rhombohedral LiNaSc2Te4 [R3m, No. 160]
functional: r²SCAN+rVV10
calculated minimum direct band gap: 1.43 eV

orthorhombic B4Ga2Mo2Ta [Pmma, No. 51]
functional: DFT (r2SCAN)
bulk modulus: 247 GPa

orthorhombic CdK2P2Zn(001) [Pmmn, No. 59]
functional: DFT (r2SCAN)
surface formation energy: 0.57 J/m²

fergusonite cerium orthoniobate
functional: DFT (r2SCAN)
bulk modulus: 117 GPa

Ba3Ti3O6(BO3)2 [P-62m]
functional: DFT (r2SCAN)
cell volume per atom: 12.8 A^3/atom
measured: volume = 13.03 Å³/atom (diffraction)

triclinic FeNi13O14 [P-1, No. 2]
functional: r²SCAN+U
largest local moment: 3.40 μ_B
μ_0M_s: 0.00 T
energy of the lowest non-ferromagnetic order relative to the ferromagnetic state: -105 meV per magnetic atom

trigonal CsSe6Sn3 [P-31m, No. 162]
functional: r²SCAN+rVV10
cell volume per atom: 34.5 A^3/atom

triclinic CaMgMo6Se8 [P-1, No. 2], neutral Se vacancy
functional: DFT (r2SCAN)
M_tot(with vacancy) − M_tot(pristine): 0.00 μ_B

monoclinic N18Ta35W [Cm, No. 8]
functional: DFT (r2SCAN)
formation energy: -1.01 eV per atom

trigonal CuGaS2Se2SrZn [P3_1, No. 144]
functional: hybrid DFT (HSE06)
calculated minimum direct band gap: 2.50 eV

orthorhombic AgMg4P3 [Imm2, No. 44]
functional: HSEsol
calculated minimum direct band gap: 1.23 eV
bandgap calculated with spin–orbit coupling (SOC): 1.18 eV
crystal density: 3.02 g cm⁻³
signed distance to the hull of all other phases (positive above): 62 meV atom⁻¹

trigonal Bi2MnO14Se2Te [P-31c, No. 163]
functional: hybrid DFT (HSE06)
calculated bandgap energy: 3.10 eV

monoclinic Ga2Li4MgO8Sn [C2/m, No. 12]
functional: DFT (r2SCAN)
net spin moment: 0.00 μB/atom

monoclinic CsIn2RbS4 [C2/c, No. 15]
functional: hybrid DFT (HSE06)
calculated bandgap energy: 3.26 eV

Co3ZnSn2 [P-6m2]
functional: DFT (r2SCAN)
net spin moment: 0.00 μB/atom

rhombohedral F4Li2Zn [R-3, No. 148]
functional: DFT (r2SCAN)
calculated bandgap energy: 5.97 eV

cubic Hf3Os8Sn2Ti3(110) [Pm-3m, No. 221]
functional: r²SCAN+rVV10
surface formation energy: 2.85 J/m²

cubic calcium scandium oxide [Fd-3m, No. 227]
functional: DFT-PBEsol
crystal density: 3.51 g cm⁻³
signed distance to the hull of all other phases (positive above): 20 meV atom⁻¹
measured: CaSc2O4 (Pnma): density = 3.89 g/cm³

monoclinic Ga5La3NbO14 [C2, No. 5]
functional: DFT (r2SCAN)
cell volume per atom: 13.2 A^3/atom

Hf2TaW3 [P-3m1], (11-22) surface
functional: DFT (r2SCAN)
E_vac − EF: 3.88 eV

monoclinic Cs2SiTe3 [C2/m, No. 12]
functional: hybrid DFT (HSE06)
calculated bandgap energy: 1.86 eV

Rb6BaCa4Zr3O14 [C2]
functional: an optimally tuned hybrid with spin-orbit coupling
calculated bandgap energy: 5.63 eV

Hf2Te3 [P-4m2]
functional: rev-vdW-DF2
formation energy: -0.61 eV per atom

TlLaO3 [P63cm]
functional: DFT (r2SCAN)
rigidity modulus: 41 GPa
elastic modulus: 111 GPa

Gd7TiV7SiO32 [Fmm2]
functional: hybrid DFT (HSE06)
remark: the magnetic order is undecided
net spin moment: 0.15 μB/atom

Ni8In4MoTe8 [P63/mmc], (0001) surface
functional: r²SCAN+rVV10
surface formation energy: 0.82 J/m²

monoclinic AgGaO7V2 [P2_1/c, No. 14]
functional: hybrid DFT (HSE06)
cell volume per atom: 14.3 A^3/atom

trigonal Hf14Li7N18(12-32) [P-3, No. 147]
functional: DFT (r2SCAN)
energy of adsorption of CO (r²SCAN meta-GGA): -4.08 eV

orthorhombic magnesium aluminium oxide(110) [Imma, No. 74]
functional: DFT (r2SCAN)
surface formation energy: 1.75 J/m²
measured: MgAl2O4 (spinel, Fd-3m): mean surface energy = 1.8 J/m² (surface enthalpy, derived indirectly, oxide melt solution calorimetry)

tetragonal In4SSe5 [I-4m2, No. 119]
functional: DFT (r2SCAN)
rigidity modulus: 17 GPa
elastic modulus: 47 GPa

rhombohedral CHf3(10-17) [R-3m, No. 166]
functional: DFT (r2SCAN)
E_vac − EF: 3.65 eV

monoclinic CuK2O32Sc5Ta2W6 [P2, No. 3]
functional: DFT (r2SCAN)
cell volume per atom: 12.4 A^3/atom